Within r²SCAN, TiMn2Co4Sb3 [No. 137] (remark: the magnetic order is undecided) is found to have a largest atomic magnetic moment of 3.64 μB, a μ0M of 0.71 T, an absolute value of the spin polarization at EF of 55 % and a magnetic energy difference ΔE = E_other − EFM (lowest-energy other order) of 2 meV per magnetic atom.
Experimentally, Ta2O5 (Amm2) has a band gap of 4.0 eV (powder, diffuse reflectance). Experimentally, Ta2O5 (orthorhombic) has a band gap of 4.1 eV. Experimentally, Ta2O5 (rhombic) has a density of 8.2 g/cm³. Ta2O5 (tantala) [No. 225] was studied in HSE06, where its calculated minimum direct band gap equals 4.60 eV, its calculated fundamental gap including spin–orbit effects equals 4.52 eV, its crystal density equals 4.44 g/cm³ and its signed distance to the hull of all other phases (positive above) equals 128 meV per atom.
Mo3NiPt2 [No. 59] was studied in r²SCAN, where its mean atomic volume equals 14.4 Å³/atom.
Within r²SCAN, the (100) facet of FeSi-type rhodium silicide is found to have a surface energy σ of 1.52 J/m2.
Within r2SCAN+rVV10, BaNiC2 [No. 123] is found to have a calculated energy gap of 0.00 eV.
Li2SiN2 [No. 122] was studied in r²SCAN, where its modulus of elasticity in shear equals 94 GPa and its Young's modulus E equals 221 GPa.
Sr3PtHfTiO9 [No. 14] was studied in r²SCAN, where its net magnetization equals 0.00 μB per atom.
Within r²SCAN, LaB3N [No. 139] is found to have a calculated energy gap of 0.00 eV.
The (112) facet of UCo2AsN [No. 63] was studied in r²SCAN (remark: on (112), with the saddle 0.07 eV below the gas), where its dissociative adsorption barrier of gas-phase NH3 (r2SCAN) equals 0.00 eV.
BiMg16Si7O31F [No. 160] (compare: mixture) was studied in RPBE against the same mixture relaxed again, where its RPBE formation energy with respect to the mixture of competing phases equals 106 meV per atom.
Within r2SCAN+rVV10, SnGeF4 [No. 19] is found to have an enthalpy of formation of -2.29 eV/atom.
NaReN2 [P63/mmc] was studied in HSE06, where its calculated energy gap equals 0.72 eV.